First-principles data

Within r²SCAN, C2 Ga1 Nb5 (Immm, orthorhombic) is found to have an absorption length at 30.4 nm (TDDFT) of 5.6 nm, an absorption length at 58.4 nm (TDDFT) of 10.8 nm, a reflectivity at 30.4 nm (TDDFT) of 5.31 % and a reflectivity at 58.4 nm (TDDFT) of 18.2 %. Within r²SCAN, chalcopyrite copper gallium diselenide is found to have a ρ_calc of 5.54 g/cc, an E_compound − E_competing phases of -42 meV/atom and a cohesive energy per atom of 3.52 eV atom⁻¹. Experiment gives it a density of 5.57 g/cm³ (chalcopyrite, 298 K) and a cohesive energy of 3.456 eV per atom (mass spectrometry). Au5 Sb1 Sn4 (R-3m, rhombohedral) was studied in G0W0@r²SCAN, where its τe at 2 eV (G₀W₀) equals 8.5 fs, its electron IMFP at 2 eV (G0W0) equals 10.8 nm, its electron IMFP at 5 eV (G0W0) equals 3.1 nm, its τh at 2 eV (G₀W₀) equals 8.3 fs and its hole λ_inel (2 eV, G₀W₀) equals 9.0 nm. Within GGA-PBEsol, a (100) slab of Al1 Ge3 Y2 (Pnma, orthorhombic) is found to have a specific surface energy of 1.0 J m-2. Within r²SCAN, a (112) slab of In2 La4 O1 (I4/mmm, tetragonal) is found to have a work function Φ of 3.3 eV. Ni2In-type calcium fluoride was studied in r²SCAN+rVV10 (remark: without LO-TO splitting), where its maximum zone-center phonon frequency (no LO-TO splitting) equals 434 cm^-1. Experimentally, CaF2 (fluorite, Fm-3m) has a highest zone-centre phonon of 323 cm⁻¹ (single crystal, 300 K, Raman spectroscopy). Within r²SCAN, ordered Ba0.5Sr0.5Y2O4 (Pmc21, orthorhombic) is found to have a magnetic moment per atom of 0.0 μB/atom. tau-Co20Al3B6 was studied in r²SCAN, where its absorption length at 30.4 nm (TDDFT) equals 20.3 nm, its absorption length at 58.4 nm (TDDFT) equals 7.1 nm, its reflectivity at 30.4 nm (TDDFT) equals 1.04 % and its reflectivity at 58.4 nm (TDDFT) equals 20.5 %. Within HSE06+D3, dichlorodifluoromethane (CCl2F2) (Fdd2, orthorhombic) is found to have a theoretical direct band gap of 7.44 eV, a ρ_calc of 1.95 g/cc and an E_compound − E_competing phases of 36 meV/atom. Within Meep, on r²SCAN+D4, Bi4Se2S (R-3m) (gap: HSE06) is found to have a reticle-induced offset in best focus between two pitches of 17.7 nm and a dense L/S contrast of the mask of 94.9 %. Al1 Sb1 Te1 Zn1 (R3m, rhombohedral) (gap: own, wavelength: 589, thickness: 500) was studied in r²SCAN, where its theoretical absorption onset offset E_onset − Eg equals 0.23 eV, its theoretical Kane parameter Ep for the transition across the lowest direct bandgap equals 2.30 eV, its 589 nm refractive index equals 3.25 and its birefringence Δn at 589 nm equals 0.053. Mg1 O5 Sn2 (Cmcm, orthorhombic) was studied in r²SCAN, where its ion-clamped dielectric constant (r²SCAN) equals 3.52.